1. monoclinic ordered NbAs0.25P0.75 (C2), ε_biax = +2% in the (010) plane: PBEsol mean atomic volume 16.3 Å³ per atom
2. monoclinic Mg2CdZnO4 (Pm), ε_biax = -1.6% in the (001) plane: PBE electron band mass 0.25 m_e
3. rhombohedral AuFeSe2 (R3m): SCAN density of states N(E) averaged over approximately E_F ± 0.2 eV 0.818 states/eV per atom, average Fermi velocity 2.159 10⁵ m/s, spin polarization near the Fermi level -48.68 %, maximum site-projected spin moment 3.535 Bohr magnetons
4. BaTi2HfO6 (I-42m): PBEsol magnetic moment per atom 0.20 Bohr magnetons per atom
5. monoclinic titanium orthosilicate (P2): SevenNet-0 (machine-learned potential) bulk modulus K 63 GPa
6. tetragonal indium arsenide (P4/nmm): LDA (remark: doubtful) density of states N(E) averaged over approximately E_F ± 0.2 eV 0.213 states/eV per atom
7. orthorhombic LaOH (Fddd), pressurized to 3 GPa: PBE a 7.582 Å, b 9.376 Å, unit-cell parameter c 11.46 Å, density 5.083 g cm⁻³, mean NN distance 2.376 Å, min. H–1NN distance 2.372 Å
8. monoclinic KSbS2 (C2/c): PBEsol mean atomic volume 28.6 Å³ per atom
9. rhombohedral ordered Ga0.5Al0.5Sb (R3m): LDA mean atomic volume 28.1 Å³ per atom
10. trigonal ordered MoS1.5Te0.5 (P3m1): r2SCAN calculated min. direct gap 1.037 eV
11. hexagonal ScVPSb (P63mc), applied [0001]–[11-20] shear of +3.38%: revPBE (remark: doubtful) density of states N(E) averaged over approximately E_F ± 0.2 eV 0.333 states/eV per atom
12. rock-salt potassium chloride: PET-MAD-S 1.6 (machine-learned potential) mean atomic volume 31.1 Å³ per atom; vs expt.: volume = 31.15 Å³/atom (diffraction)